Computed values

[MACE-MPA-0 (machine-learned potential)] V₂GaS₄ in Fd-3m (remark: not the ground state; without LO-TO splitting): highest Γ-point phonon frequency = 351 cm-1
[evGW0@r2SCAN] SnBi₂PbO₆ in R3, in the FeBi₂PbO₆ lattice: computed lowest direct band-gap energy E_dir = 2.988 eV
[PBEsol] BaCoZnAl in R3m: volume per atom = 22.1 Å³ per atom
[BEEF-vdW] TiCo in Pm-3m, -1% biaxial strain in the (110) plane: density of states within about 0.2 eV of the Fermi energy = 0.958 states/eV per atom, mean Fermi velocity ⟨v_F⟩ = 3.341 10⁵ m/s, spin polarization ratio near the Fermi energy = 43.40 %, maximum atom-resolved spin moment = 0.961 μ_B, energy difference ΔE with respect to the unstrained lattice = 2.455 meV atom⁻¹, average in-plane stress (tensile positive) = -2.641 GPa
[rVV10] C₃₂H₃₄N₂O₂S₂ in P-1, at 1.5 GPa (remark: doubtful: the cell isn't fully relaxed): electron band mass = 2.11 m₀
[r2SCAN+D3(BJ)] NbPt₄Se₈Te₂ in P3m1, (0001) biaxial strain, ε = +1.6%: a-axis lattice constant = 3.792 Å, unit-cell parameter c = 27.05 Å, crystal density = 8.677 g/cm³, mean distance to the closest neighbouring atom = 2.572 Å, minimum first-shell coordination distance d_min of Nb = 2.644 Å, first-shell Nb bond distance (max.) = 2.832 Å
[HSE06] Ba₂CN₂Cl₂ in C2/m: electron band mass = 0.47 m₀
[HSE06+D3] C6H8B2O4 in P-1, +1.2% biaxial strain in the (010) plane: a-axis lattice constant = 4.976 Å, cell length b = 5.197 Å, unit-cell parameter c = 7.348 Å, crystal density = 1.523 g/cm³, mean distance to the closest neighbouring atom = 1.102 Å, minimum first-shell coordination distance d_min of B = 1.364 Å; vs experiment: C6H8B2O4 (P-1): a = 4.989, b = 5.305, c = 7.368 Å (293 K, X-ray diffraction, on the paper's own axes)
[HSE06] MgGeO₃ in R3, under biaxial strain of -3.6% in the (0001) plane, other dimensions fixed: computed lowest direct band-gap energy E_dir = 5.431 eV, energy difference ΔE with respect to the unstrained lattice = 45.02 meV atom⁻¹, average in-plane stress (tensile positive) = -22.30 GPa; vs experiment: unstrained MgGeO3 (Pbca): optical gap 5.68 eV (polycrystal, 295 K, diffuse reflectance)
[HSE06+D3(BJ)] C₄H₄Br₂HgN₂ in C2/c: computed lowest direct band-gap energy E_dir = 3.194 eV, VRH shear modulus G = 4.12 GPa, E_Hill = 11.24 GPa, Poisson's ratio (Hill) = 0.365, longitudinal acoustic velocity (polycrystalline average) = 2.203 km s⁻¹, polycrystalline shear wave velocity = 1.016 km s⁻¹
[HLE17] Hg₅S₃SeTe in R3m: computed E_gap = 0.00 eV
[r2SCAN+rVV10] SrPtSn₂Ge in I4mm, in the SrNiSn₂Ge lattice: computed E_gap = 0.00 eV
[AM05] CaHfNb₂O₈ in I-4m2: computed E_gap = 3.43 eV
[SevenNet-0 (machine-learned potential)] Ir₃RuTe₈ in R-3 (remark: without LO-TO splitting): highest Γ-point phonon frequency = 163 cm-1
[r2SCAN] TiFe4In in F-43m, +0.8% biaxial strain in the (111) plane (remark: doubtful): volume per atom = 13.9 Å³ per atom
[GW (G0W0@PBE)] cubic BaTiO3 in Pm-3m, +4.5% shear strain between [001] and [110]: computed lowest direct band-gap energy E_dir = 2.924 eV; vs experiment: unstrained BaTiO3 (Pm-3m): band gap 3.41 eV (thermal gap from high-temperature equilibrium conductivity (above 600 C), conductivity minimum vs PO2)
[r2SCAN+D3(BJ)] C₃S₈ in P-1, at 6 GPa: lowest ω_opt(Γ) (< 0 if imaginary) = 60.98 cm-1
[PET-OMat-S (machine-learned potential)] PbCa3S4 in Cmmm: formation enthalpy = -1.74 eV per atom
[r2SCAN] Re₂S₂SeTe, two-dimensional (2D) nanosheet, in the W₂S₂SeTe lattice: mean distance to the closest neighbouring atom = 2.455 Å, thickness excluding van der Waals radii = 3.366 Å, mean Re-site bond distance (CN = 6) = 2.521 Å
[HSE06] AgCuBr6 in P312: computed E_gap = 0.00 eV
[PET-MAD-S 1.6 (machine-learned potential)] ScPd6Ge2 in P-62m: lowest ω_opt(Γ) (< 0 if imaginary) = 43.38 cm-1
[LDA] CrPt7 in Fm-3m: density of states within about 0.2 eV of the Fermi energy = 1.550 states/eV per atom, maximum atom-resolved spin moment = 2.691 μ_B
[HLE17] RbInP in C2/m: electron band mass = 0.29 m₀
[mTASK] LaAlP₂O₆ in R-3m, at 10 GPa (remark: doubtful): electron band mass = 6.90 m₀
[PBEsol] VCo in Pm-3m, +3% uniaxial strain along [111]: volume per atom = 11.8 Å³ per atom
[r2SCAN] Ca2BiGaS5 in Cmc21, at 6 GPa: electron band mass = 0.31 m₀
[LDA (VWN)] HfNbS₄ in P-3m1, uniaxially strained by +2.4% along [1-100]: density of states within about 0.4 eV of the Fermi energy = 0.373 states/eV per atom
[HSE06] Si2N2O in Cmc21, +1.2% shear strain between [100] and [001]: computed lowest direct band-gap energy E_dir = 6.615 eV, energy difference ΔE with respect to the unstrained lattice = 0.345 meV atom⁻¹, shear stress component = 0.773 GPa
[PBEsol] L10 CoPt in P4/mmm (remark: doubtful): MAE (positive for easy axis) = 0.673 meV atom⁻¹, magnetocrystalline anisotropy energy density (positive for an easy axis) = 8.349 MJ/m³; vs experiment: magnetic anisotropy constant 4.9 MJ/m³
[LDA] C6H8N2O4S in P21/m (remark: doubtful): m_h* (harmonic average over directions) = 7.802 m₀
[rVV10] C₆H₃I₂NO₃ in P-1 (remark: doubtful): electron band mass = 3.63 m₀
[r2SCAN] EuAuAg in C2/m (remark: doubtful: it includes the strain energy of another functional's geometry): formation enthalpy = -0.60 eV per atom